First-principles data

1. rhombohedral CsScSe2 in R-3m: hybrid DFT (HSE06) theoretical band gap 2.16 eV
2. orthorhombic SrTcO3: DFT (r2SCAN) theoretical band gap 1.42 eV
3. NiPtS2Br2 in P-3m1: hybrid DFT (HSE06) theoretical band gap 2.34 eV
4. hexagonal NaCaTa2O4F in P-6c2: hybrid DFT (HSE06) theoretical band gap 2.46 eV
5. tetragonal LiAgCdSnSe4 in I-4: hybrid DFT (HSE06) theoretical band gap 1.67 eV
6. monoclinic Cu2CdP8 in C2/c: hybrid DFT (HSE06) theoretical band gap 0.00 eV
7. cubic ZrTi2N4 in Fd-3m: r2SCANh theoretical band gap 1.06 eV
8. double perovskite Ba2YNbO6: r2SCANh theoretical band gap 4.38 eV; vs expt.: band gap 3.8 eV (powder, diffuse reflectance)
9. Al2OSe2 in P-3m1: G0W0 with spin-orbit coupling theoretical band gap 5.33 eV
10. Be2GeSiN4 in Pc: hybrid DFT (HSE06) theoretical band gap 6.10 eV
11. tetragonal Cu3Hg2Ga3Si4Te16 in P-4: hybrid DFT (HSE06) theoretical band gap 1.50 eV
12. Sn3GeSe8 in P-3m1: G0W0 with spin-orbit coupling theoretical band gap 1.00 eV